Computed values

ordered LiMg$_{0.5}$Zn$_{0.5}$H$_{3}$ (R3) | r2SCAN+D3(BJ) | hole mass (harmonic mean over directions) 1.766 m_e | highest zone-centre vibration of the computed cell 1501 cm⁻¹
Cd5 Se8 Sn3 (R$\bar{3}$m), -3% biaxial strain in the (0001) plane | r²SCAN (remark: without LO-TO splitting) | highest zone-center phonon frequency 161 cm⁻¹
Hg3 Mg2 Se3 Te3 Zn1 (Cm) | HSE (remark: without LO-TO splitting) | highest zone-center phonon frequency 236 cm⁻¹
ordered In$_{0.4}$Ga$_{0.2}$Al$_{0.4}$Sb (Imm2) | PET-MAD-S 1.6+D3(BJ) (machine-learned potential) | formation energy -0.2 eV per atom
Al1 C2 Ge1 Mo4 (P$\bar{6}$m2) | GGA-PBEsol | elastic constant C33 359.0 GPa | elastic constant C44 126.2 GPa | Poisson's ratio (Hill average) 0.284 | longitudinal speed of sound in a polycrystal 6.639 km/s | transverse speed of sound in a polycrystal 3.647 km/s | elastic Debye temperature 514.0 K
full-Heusler CrCo$_{2}$In | r²SCAN | net magnetic moment 0.9 μB per atom [experiment: saturation moment per atom 0.295 μB (at 4.2 or 5 K)]
VWGe4 (C2/m) | optB88-vdW | volume 16 Å³ per atom
Ga2 Hf3 In1 Ru6 (Immm) | MACE-MPA-0 (machine-learned potential) | bulk modulus 202 GPa
Mo1 S1 Se3 V1 (P3m1) | rVV10 | density of states within about 0.2 eV of the Fermi level 0.179 states/eV per atom | spin polarisation near the Fermi level -55.80 % | largest spin moment on one atom 0.911 μB
Al5 Ba1 (P6/mmm) | HSE | volume 23 Å³ per atom
ordered Li$_{3}$Sb$_{0.25}$As$_{0.75}$ (Pm$\bar{3}$m) | r²SCAN | hole mass (harmonic mean over directions) 0.342 m_e | energy of mixing from Li3Sb and Li3As in the Fm-3m structure 9.971 meV/atom
O4 Te1 Zn1 (P2/c) | r2SCAN+D3(BJ)-ATM | calculated smallest direct gap 1.889 eV
Al1 N2 Y1 (P2/m) | HSE | calculated smallest direct gap 1.849 eV
Bi1 La1 Na2 S2 Te2 (P2/m) | OFR2 (remark: doubtful) | hole mass (harmonic mean over directions) 0.527 m_e
MgZnS2 (Pmc21) | LAK (remark: doubtful: it includes the strain energy of another functional's geometry) | formation energy -1.4 eV per atom
Sr2PbO4 (I4/mmm) | MVS | calculated smallest direct gap 2.853 eV [experiment: Sr2PbO4 (orthorhombic Pbam): band gap 1.75 eV (powder, 300 K, UV-Vis diffuse reflectance)]
Li1 O6 Sc2 Ta1 (R3) | GGA-PBEsol | static dielectric constant 20
LaCoH6 (R-3m), -1% biaxial strain in the (0001) plane | GGA-PBEsol | volume 8 Å³ per atom
Br2 Cl4 Rb2 Se1 (I4/mmm) | HSE | calculated band gap 2.7 eV
Ca2ZnNi2 (Immm), +1.6% biaxial strain in the (100) plane, other dimensions held | HSEsol (remark: without LO-TO splitting) | highest zone-center phonon frequency 209 cm⁻¹
RbLiZnF6 (P312), on the lattice of RbLiHgF6 | WC (remark: doubtful: a missing or small moment may come from starting with too little spin, or none) | lowest optical phonon at the zone centre (negative if imaginary) 52.52 cm⁻¹
Al5 Nb3 (Pmmm) | LDA+SOC | calculated band gap 0.0 eV
C1 Ge1 La1 Pd1 (P4/nmm) | rev-vdW-DF2 | density of states within about 0.2 eV of the Fermi level 0.407 states/eV per atom
Ag2 Ge1 S1 Te2 (Cmc2$_{1}$) | GGA-PBEsol | volume 27 Å³ per atom